As measured, In0.8Ga0.2Sb (alloy, F-43m) has a band gap of 0.23 eV (polycrystal, 300 K, electrical and optical).
Task: estimate the DFT (r2SCAN) result for ordered In0.8Ga0.2Sb in Imm2, no. 44 (remark: doubtful: the gap is so narrow that the bands may be crossed or inverted).
Answer: calculated min. direct gap 0.105 eV

When ZrSrO3 (Pnma) is measured, the volume is 13.79 Å³/atom (diffraction).
Q: What does DFT (PBE) give for cubic ZrSrO3 in Pm-3m, no. 221?
A: The cell volume per atom is 14.4 Å³/atom.

Task: estimate the DFT (LDA) result for a nanosheet of ordered TiSe0.25S1.75 (uniaxial Δa/a_0 = -0.75%, with a the shortest lattice vector) (remark: doubtful: the cells may differ in a second way, such as a distortion that only some of them made, so their differences needn't come from the stated change).
Answer: E_strain 0.466 meV atom⁻¹ and σ_2D (uniaxial, tensile positive) -0.732 N/m

Q: What does MACE-MPA-0+D3(BJ) (machine-learned potential) give for InScO3 in P6_3/mmc, no. 194?
A: The cell volume per atom is 13.2 Å³/atom.

Task: estimate the PBE+D2 result for Mg4N in Pm-3m, no. 221.
Answer: bulk modulus B 77 GPa

Task: estimate the MACE-MPA-0+D3(BJ) (machine-learned potential) result for GaAlP2 in Cm (Cm order with 56% unlike pairs).
Answer: cell volume per atom 20.3 Å³/atom

Q: What does PET-OMat-S (machine-learned potential) give for PbRh in P6_3/mmc, no. 194 (cell parameters taken from RhSn) (remark: without LO-TO splitting)?
A: The highest optical phonon frequency at Γ is 200 1/cm.

Q: What does DFT (PBEsol) give for TiWO4 in P2/c, no. 13?
A: The formation energy is -2.60 eV atom⁻¹.

Task: estimate the SevenNet-l3i5+D3(BJ) (machine-learned potential) result for TaLaBa2O6 in C2/m, no. 12.
Answer: cell volume per atom 16.3 Å³/atom

Task: estimate the PET-OMAD-S (machine-learned potential) result for defect chalcopyrite CdGa2Te4 in I-4.
Answer: bulk modulus B 29 GPa

Q: What does DFT (PBEsol) give for CoFeB in Fmmm, no. 69?
A: The magnetization M is 0.91 μ_B/atom.

Task: estimate the LAK result for VHfO4 in Pmn2_1, no. 31 (remark: doubtful: it includes the strain energy of another functional's geometry).
Answer: structural energy difference relative to the P21/c form -6.81 meV atom⁻¹

Experimentally, Si3N4 (P63/m) has a highest zone-centre phonon of 1047 cm⁻¹ (Raman).
Task: estimate the DFT (PBE) result for beta-Si3N4 (remark: without LO-TO splitting).
Answer: highest optical phonon frequency at Γ 1027 1/cm

Q: What does PET-OMAD-S (machine-learned potential) give for WP2 in Cmc2_1, no. 36?
A: The structural energy difference relative to the C2/m form is 24.70 meV atom⁻¹.

Q: What does DFT (PBE) give for NbLiNaSe2 in P3m1, no. 156?
A: The formation energy is -0.69 eV atom⁻¹.

Q: What does DFT (r2SCAN) give for bct Sn in I4/mmm, no. 139 (+1.2% (110) biaxial strain)?
A: The strain along the (110) plane normal is -1.536 %.

Q: What does DFT (LDA) give for Pb2SSe in Pmm2 (at 1.5 GPa) (remark: doubtful: it includes the strain energy of another functional's geometry)?
A: The ΔH relative to P4/nmm is 3.19 meV atom⁻¹.

Q: What does DFT (PBEsol) give for Pb2Co2RuMn in P-3m1, no. 164 (+0.75% uniaxial strain parallel to [1-100])?
A: The calculated bandgap is 0.00 eV.

Q: What does DFT (PBEsol) give for ordered CGe1.5Si3.5 in Cm, no. 8?
A: The cell volume per atom is 17.4 Å³/atom.

Task: estimate the optB88-vdW result for Zn3MgS2Se2 in P3m1, no. 156.
Answer: electron band mass 0.16 m_0

Task: estimate the DFT (r2SCAN) result for ReAg in Pm-3m.
Answer: density ρ 15.75 g/cm3, average distance from each atom to its closest neighbor 2.721 Å, lattice parameter a 3.141 Å and ⟨d⟩ from the Re site to its 8 NNs 2.721 Å

Experimentally, unstrained WSe2 (layer-type, P63/mmc) has a band gap of 1.2 eV.
Q: What does PBE0 give for 2H-WSe2 in P63/mmc (+2% biaxial strain in the (0001) plane)?
A: The calculated bandgap is 2.01 eV.

Q: What does DFT (PBE) give for PbSrCl4 in R-3m, no. 166 (+3% uniaxial strain parallel to [11-20])?
A: The lowest Γ-point phonon frequency excluding acoustic modes (imaginary reported as negative) is 28.99 1/cm, the average high-frequency dielectric constant is 3.658 and the mean long-wavelength refractive index is 1.913.

When unstrained Mn2Sr2O5 (Pbam) is measured, the ordered moment is 3.44 μB (for Mn, 20 K, neutron powder diffraction).
Task: estimate the PBE+U result for Mn2Sr2O5 in Pbam, no. 55 (+1.5% (010) biaxial strain) (remark: not the ground state).
Answer: highest spin moment of any atom 3.823 μ_B